Simulation summary

Q: What does r2SCAN+rVV10 give for Pb$_3$O$_4$ in Pbam?
A: The heat of formation is -1.18 eV per atom.
As measured, Pb3O4 (P42/mbc) has a formation enthalpy of -718.6 kJ/mol, or -1.064 eV/atom (298 K, Kubaschewski thermochemical tables).

Task: estimate the DFT-r2SCAN result for CoBeB in Cmcm.
Answer: volume per atom 7.7 Å^3/atom